DFT results

GGA-PBEsol predicts that SbNbO4 (space group Pna21, No. 33) (remark: without LO-TO splitting) has a highest zone-center phonon of 881 cm-1.
DFT-LDA gives cubic BaTiO3 (space group Pm-3m) (at 4 GPa) (remark: without LO-TO splitting) a highest zone-center phonon of 492 cm-1. When BaTiO3 (tetragonal perovskite, P4mm) at ambient pressure is measured, the highest zone-centre phonon is 520 cm⁻¹ (powder, 300 K, Raman spectroscopy).
GGA-PBEsol gives O3-NaRhO2 (space group R-3m) (-3% biaxial strain in the (0001) plane) (remark: without LO-TO splitting) a highest zone-center phonon of 537 cm-1.
r²SCAN gives Pd2Si (space group Fm-3m, No. 225) (remark: without LO-TO splitting) a highest zone-center phonon of 316 cm-1.
PET-MAD-S 1.6 (machine-learned potential) predicts that ScInN2 (space group P4/mmm, No. 123) (-1.5% strain applied along the [100] axis) (remark: without LO-TO splitting) has a highest zone-center phonon of 509 cm-1.
PET-OMAD-S+D3(BJ) (machine-learned potential) gives Cu2In2S3Se (space group C2, No. 5) (+1% strain applied along the [010] axis) (remark: without LO-TO splitting) a highest zone-center phonon of 323 cm-1.
r²SCAN gives MoAl2 (space group P4/mmm, No. 123) ((001)-plane biaxial strain: +0.75%) (remark: without LO-TO splitting) a highest zone-center phonon of 370 cm-1.
SevenNet-0+D3(BJ) (machine-learned potential) predicts that AuBiAsI (space group R3m, No. 160) (lattice fixed to that of AuBiAsBr) (remark: without LO-TO splitting) has a highest zone-center phonon of 277 cm-1.
PBE+D3(BJ) predicts that Ga2SeS (space group P63mc, No. 186) ((0001)-plane biaxial strain: -0.75%) (remark: without LO-TO splitting) has a highest zone-center phonon of 340 cm-1. In experiments on unstrained GaSe0.5S0.5 (alloy, layered hexagonal, P63/mmc), the highest zone-centre phonon is 340 cm⁻¹ (Raman spectroscopy).
SevenNet-l3i5 (machine-learned potential) predicts that AlPb2BiO6 (space group Fm-3m) (remark: without LO-TO splitting) has a highest zone-center phonon of 685 cm-1.
GGA-PBEsol gives alpha-Ga2O3 (space group R-3c) (+2.4% biaxial strain in the (0001) plane, other dimensions held) (remark: without LO-TO splitting) a highest zone-center phonon of 622 cm-1. Experimentally, Ga2O3 (corundum, R-3c) has a highest zone-centre phonon of 686.7 cm⁻¹ (film, Raman scattering).
DFT-LDA predicts that BN (space group Fmm2, No. 42) ((010)-plane biaxial strain: +1.5%) (remark: without LO-TO splitting) has a highest zone-center phonon of 1334 cm-1. Experiment gives unstrained BN (hexagonal, AA' stacking, P63/mmc) a highest zone-centre phonon of 1366 cm⁻¹ (Raman spectroscopy).
r²SCAN gives rock-salt GaN (remark: without LO-TO splitting) a highest zone-center phonon of 264 cm-1. When GaN (F-43m) is measured, the highest zone-centre phonon is 552 cm⁻¹.
MACE-MPA-0 (machine-learned potential) predicts that ZrPtP2Cl2 (space group P2/m, No. 10) (remark: without LO-TO splitting) has a highest zone-center phonon of 349 cm-1.
PET-OMat-S (machine-learned potential) gives Ti2Ag (space group I4/mmm, No. 139) (+3% [110] uniaxial strain, lateral dimensions fixed) (remark: without LO-TO splitting) a highest zone-center phonon of 273 cm-1.
r²SCAN gives Sr2HfGeO6 (space group Fm-3m) (remark: without LO-TO splitting) a highest zone-center phonon of 850 cm-1.
PET-OMat-S (machine-learned potential) predicts that GeSi3O8 (space group Cmmm) (remark: without LO-TO splitting) has a highest zone-center phonon of 873 cm-1.
GGA-PBE predicts that paraelectric LiNbO3 (space group R-3c, No. 167) (remark: without LO-TO splitting) has a highest zone-center phonon of 849 cm-1. Experimentally, LiNbO3 (R-3) has a highest zone-centre phonon of 738 cm⁻¹ (powder, Raman scattering).
PET-OMAD-S (machine-learned potential) gives Ba2Hf2P3Cl3 (space group P-6m2) (remark: without LO-TO splitting) a highest zone-center phonon of 315 cm-1.
PBE+D3 predicts that NaAs (space group P4/mmm, No. 123) (remark: without LO-TO splitting) has a highest zone-center phonon of 226 cm-1.
rigid-ion Morse (force field) gives Mg2SnGeO6 (space group R3, No. 146) (remark: without LO-TO splitting) a highest zone-center phonon of 805 cm-1.
GGA-PBEsol predicts that Pt5Ge2Si3 (space group P4/mmm) (remark: without LO-TO splitting) has a highest zone-center phonon of 323 cm-1.
GGA-PBEsol gives LaGaO3 (space group Pm-3m, No. 221) (2 GPa) (remark: without LO-TO splitting) a highest zone-center phonon of 671 cm-1.
PET-OMat-S (machine-learned potential) predicts that In2AlSb3 (space group I-4m2, No. 119) (under biaxial strain of +1% in the (001) plane, other dimensions fixed) (remark: without LO-TO splitting) has a highest zone-center phonon of 285 cm-1.
r²SCAN predicts that L12 TaRh3 (remark: without LO-TO splitting) has a highest zone-center phonon of 228 cm-1.
GGA-PBE gives SiGe (space group R-3m) (+2% biaxial strain in the (10-10) plane) (remark: without LO-TO splitting) a highest zone-center phonon of 460 cm-1. When Si0.5Ge0.5 (diamond-type random alloy, Fd-3m) is measured, the highest zone-centre phonon is 490 cm⁻¹ (film, 300 K, Raman scattering).
DFT-LDA predicts that α-cristobalite GeO2 (space group P41212) (+2.4% biaxial strain in the (001) plane) (remark: without LO-TO splitting) has a highest zone-center phonon of 923 cm-1. Experimentally, unstrained GeO2 (rutile-type, P42/mnm) has a highest zone-centre phonon of 873 cm⁻¹ (300 K, micro-Raman spectroscopy).
PET-OMat-S (machine-learned potential) gives Sr2InPS6 (space group Pmm2, No. 25) (remark: without LO-TO splitting) a highest zone-center phonon of 478 cm-1.
GGA-PBEsol predicts that cubic Cs3AlF6 (space group Fm-3m, No. 225) (+1% strain applied along the [111] axis) (remark: without LO-TO splitting) has a highest zone-center phonon of 547 cm-1.
GFN1-xTB (tight binding) predicts that Ga3AlAs3Bi (space group Pm, No. 6) (remark: without LO-TO splitting) has a highest zone-center phonon of 297 cm-1.
GGA-PBEsol predicts that CuZn2GaS4 (space group I-42m) (-1.5% uniaxial strain along [001]) (remark: without LO-TO splitting) has a highest zone-center phonon of 351 cm-1.
Stillinger-Weber (force field) predicts that CdHgSTe (space group P3m1, No. 156) (remark: without LO-TO splitting) has a highest zone-center phonon of 328 cm-1.